First-principles data

| formula | symmetry | system | method | remark | result | observed |
|---|---|---|---|---|---|---|
| tetragonal BaFe2PAs | I4mm, #107 | (100) face, 7.8 Å thick film | revPBE | doubtful | calculated band gap 0.00 eV | - |
| PbBr2 | P63mc | sheet, 3 layers | rev-vdW-DF2 | - | cleaving energy 0.18 J/m^2 | - |
| Hf3SeS5 | P31m | - | MS2 | - | harmonic mean of the directional hole effective masses 0.598 m0 | - |
| cubic AlAs | Pa-3, #205 | - | MACE-MPA-0+D3(BJ) (machine-learned potential) | - | V/N 21.0 Å^3/atom | AlAs (F-43m): volume = 22.67 Å³/atom (diffraction) |
| InGa2Al2As5 | Cm | - | DFT (PBEsol) | - | calculated E_LUMO − E_HOMO 0.190 eV | - |
| rhombohedral LaAuO2 | R-3m, #166 | (11-20) face, 5.8 Å thick film | PBEsol+D3 | - | conduction band minimum below the vacuum level 1.54 eV | - |
| monoclinic SrTiO3 | Pm, #6 | neutral interstitial O, supercell size: 30 atoms | B3LYP | - | calculated largest Eg near the Fermi energy 3.631 eV; calculated E_LUMO − E_HOMO 3.631 eV | undoped SrTiO3 (perovskite): band gap = 3.2 eV (approximate value) |
| rhombohedral Ag6BiSbSe6 | R3, #146 | - | DFT (PBE) | - | harmonic mean of the directional hole effective masses 0.474 m0; mixing energy relative to Ag3SbSe3 and Ag3BiSe3 in the R3c structure 0.225 meV/atom | - |
| WSTe | R3m | - | PBE+D3(BJ) | - | V/N 20.6 Å^3/atom | - |
| CoAgSn2 | Pmn21 | (100) surface, 3.9 Å film | DFT (PBE) | doubtful: it includes the strain energy of another functional's geometry | surface energy σ 0.60 J/m^2 | - |
| orthorhombic AuCuSn2 | Imm2, #44 | (010) face, 10.5 Å thick film | MACE-MPA-0 (machine-learned potential) | - | surface energy σ 0.76 J/m^2 | - |
| tetragonal PtCdPb | P4/nmm, #129 | (100) face, 7.1 Å thick film | DFT (PBE) | doubtful: the k-mesh, or the interpolation on it, may be too coarse | electronic DOS g(EF) 0.500 states/eV per atom | - |